Fe$_{5}$Ni$_{3}$B$_{4}$ (#6); DFT (PBE); total magnetic moment per atom 0.88 μB per atom
NiFe (#166); DFT (PBEsol); total magnetic moment per atom 1.55 μB per atom [experiment: NiFe (alloy, Fm-3m): saturation moment per atom = 1.64 μB (magnetic induction)]